{"formula": "CoIr2Zn", "sg": "P4mm", "xc": "r2SCAN", "remark": "doubtful", "volume [Å³/atom]": 13.2}
{"formula": "Al7InN2Sb6", "sg": "#25", "xc": "PBEsol", "volume [Å³/atom]": 23.0}
{"formula": "BaNa6P", "sg": "R-3m", "xc": "WC", "volume [Å³/atom]": 38.1}
{"formula": "HgS2Te2Zn3", "sg": "#160", "xc": "Stillinger-Weber (force field)", "volume [Å³/atom]": 24.9}
{"formula": "HgTe3Zn2", "sg": "#1", "xc": "r2SCAN", "volume [Å³/atom]": 27.8}
{"formula": "Li14Mn2O9", "sg": "P-3", "case": "+1% biaxial strain in the (0001) plane", "xc": "HISS", "volume [Å³/atom]": 9.4}
{"formula": "CuPdPt2Sc4", "sg": "#166", "xc": "r2SCAN", "volume [Å³/atom]": 17.6}
{"formula": "Mn4Fe2GaSn", "sg": "Pmmm", "xc": "PBEsol", "volume [Å³/atom]": 12.4}
{"formula": "C2H8CdI2N4O2", "sg": "#14", "xc": "HSE06+D3", "volume [Å³/atom]": 13.9}
{"formula": "FeGaRh2", "sg": "#123", "xc": "r2SCAN+rVV10", "volume [Å³/atom]": 13.3}
{"formula": "B7N4P3", "sg": "I-4m2", "case": "+1% uniaxial strain along [100]", "xc": "PET-MAD-S 1.6 (machine-learned potential)", "volume [Å³/atom]": 8.2}
{"formula": "FNSi2Zn6", "sg": "#225", "xc": "PBEsol+U", "volume [Å³/atom]": 13.8}
{"formula": "FeMo6Nb8Ni", "sg": "#69", "xc": "PET-MAD-S 1.6 (machine-learned potential)", "volume [Å³/atom]": 16.2}
{"formula": "CrMnV6", "sg": "#65", "xc": "PBEsol", "volume [Å³/atom]": 12.3}
{"formula": "Ge2O6SnZn", "sg": "#146", "case": "R3 site ordering, fraction of unlike pairs = 42%", "xc": "r2SCAN", "volume [Å³/atom]": 14.4}
{"formula": "Co2Ni3Pt2", "sg": "#160", "xc": "PBEsol", "volume [Å³/atom]": 12.1}
{"formula": "B2Co3Ga2", "sg": "#65", "xc": "PBEsol", "volume [Å³/atom]": 9.7}
{"formula": "krypton", "sg": "#225", "xc": "r2SCAN+D3(BJ)", "volume [Å³/atom]": 46.3}
{"formula": "AlCu3In2Ir6", "sg": "#12", "xc": "PBEsol", "volume [Å³/atom]": 14.3}
{"formula": "TaNb3Co8Al4", "sg": "Pm-3m", "xc": "MACE-MPA-0 (machine-learned potential)", "volume [Å³/atom]": 13.0}
{"formula": "PbS2Te3Zn4", "sg": "#8", "xc": "PET-OMAD-S (machine-learned potential)", "volume [Å³/atom]": 26.5}
{"formula": "CsAg3F6", "sg": "Cmmm", "xc": "SOGGA", "volume [Å³/atom]": 17.2}
{"formula": "CIn2NSc6", "sg": "#123", "xc": "MS1", "volume [Å³/atom]": 18.5}
{"formula": "distrontium iridium tetroxide", "sg": "#139", "case": "at 15 GPa", "xc": "PBEsol", "volume [Å³/atom]": 12.6, "experiment": "Sr2IrO4 (I41/acd) at ambient pressure: volume = 13.89 Å³/atom (diffraction)"}